DFT results

At the LDA level, D022 vanadium trialuminide shows a K<sub>0</sub> of 133 GPa. At the SevenNet-l3i5 (machine-learned potential) level, VNbHfSi<sub>6</sub> (P2, monoclinic) shows a K<sub>0</sub> of 170 GPa. According to SevenNet-l3i5 (machine-learned potential), Nb2PtNiSi2 (P21/m) has a K<sub>0</sub> of 203 GPa. According to LDA, Ru (Fm-3m) has a K<sub>0</sub> of 358 GPa. As measured, Ru (P63/mmc) has a bulk modulus of 316 GPa. At the PBE+D3(BJ) level, W<sub>2</sub>Se<sub>3</sub>Te (P-6m2, hexagonal) (P3m1 ordering, 15% unlike pairs) shows a K<sub>0</sub> of 56 GPa. At the r2SCAN+rVV10 level, Ru<sub>3</sub>W (Pm-3m, cubic) shows a K<sub>0</sub> of 342 GPa. At the WC level, Cd<sub>3</sub>ZnS<sub>4</sub> (P-43m, cubic) shows a K<sub>0</sub> of 68 GPa. At the r²SCAN level, rock salt germanium monoselenide (Fm-3m, cubic) shows a K<sub>0</sub> of 63 GPa. In the lab, GeSe (Pnma) shows a bulk modulus of 37.9 GPa. At the PET-MAD-S 1.6 (machine-learned potential) level, RuTaN<sub>2</sub> (P3m1, trigonal) shows a K<sub>0</sub> of 226 GPa. According to PET-OMat-S (machine-learned potential), MoSnS4 (Cmmm) has a K<sub>0</sub> of 76 GPa. According to Stillinger-Weber (force field), HgZn2S3 (P3m1) has a K<sub>0</sub> of 85 GPa. At the GGA-PBEsol level, Ta2NbC3 (P-62c) shows a K<sub>0</sub> of 270 GPa. According to r²SCAN, Heusler MnCo<sub>2</sub>Ti (Fm-3m, cubic) (remark: doubtful) has a K<sub>0</sub> of 167 GPa. According to r²SCAN, WNb (Cmmm, orthorhombic) has a K<sub>0</sub> of 244 GPa. At the PET-MAD-S 1.6 (machine-learned potential) level, InBP<sub>2</sub> (R3m, rhombohedral) shows a K<sub>0</sub> of 88 GPa. At the MACE-MPA-0 (machine-learned potential) level, Ru<sub>2</sub>MoTi (P4/mmm, tetragonal) shows a K<sub>0</sub> of 261 GPa. According to GGA-PBEsol, AlScY<sub>2</sub>O<sub>6</sub> (P4/mmm, tetragonal) has a K<sub>0</sub> of 192 GPa. At the PBE+U level, FeMgF<sub>4</sub> (Cmmm, orthorhombic) shows a K<sub>0</sub> of 96 GPa. According to SevenNet-l3i5 (machine-learned potential), rock-salt ScN (Fm-3m) has a K<sub>0</sub> of 198 GPa. When ScN (Fm-3m) is measured, the bulk modulus is 221 GPa (powder, synchrotron XRD in a diamond anvil cell to 53.9 GPa). According to GGA-PBEsol, InScYN<sub>3</sub> (I4mm, tetragonal) has a K<sub>0</sub> of 174 GPa. According to r²SCAN, wurtzite AlN (P63mc) has a K<sub>0</sub> of 212 GPa. Experimentally, it has a bulk modulus of 211 GPa (wurtzite). According to PET-OMat-S+D3(BJ) (machine-learned potential), Ga4AlP5 (R3m) has a K<sub>0</sub> of 83 GPa. At the GGA-PBEsol level, Cd<sub>2</sub>PI (P3m1, trigonal) shows a K<sub>0</sub> of 28 GPa. According to rigid-ion Morse (force field), TiSiO4 (Fmmm) has a K<sub>0</sub> of 98 GPa. At the MACE-MPA-0 (machine-learned potential) level, tetragonal ordered In0.5Ga0.25Al0.25P (P-42m) shows a K<sub>0</sub> of 81 GPa. According to r2SCAN+rVV10, zinc blende cadmium(II) sulfide has a K<sub>0</sub> of 63 GPa. Experiment gives CdS (wurtzite, P63mc) a bulk modulus of 62 GPa (298 K). According to GGA-PBE, TaNbN<sub>2</sub> (P-3m1, trigonal) has a K<sub>0</sub> of 315 GPa. At the LDA level, Au (Fm-3m) shows a K<sub>0</sub> of 193 GPa. When it is measured, the bulk modulus is 171.7 GPa (298 K, adiabatic, from single-crystal constants). According to LDA, Ca3CSe (Pm-3m) has a K<sub>0</sub> of 53 GPa. According to PET-MAD-S 1.6 (machine-learned potential), Al<sub>3</sub>NPSb (P3m1, trigonal) has a K<sub>0</sub> of 80 GPa. At the MACE-MPA-0 (machine-learned potential) level, FePb<sub>2</sub>H<sub>6</sub> (Fm-3m, cubic) shows a K<sub>0</sub> of 59 GPa. At the RPBE level, cubic chromium mononitride (remark: not the ground state) shows a K<sub>0</sub> of 206 GPa. In the lab, CrN (Fm-3m) shows a bulk modulus of 257 GPa (powder, 300 K, synchrotron X-ray diffraction in a large-volume press).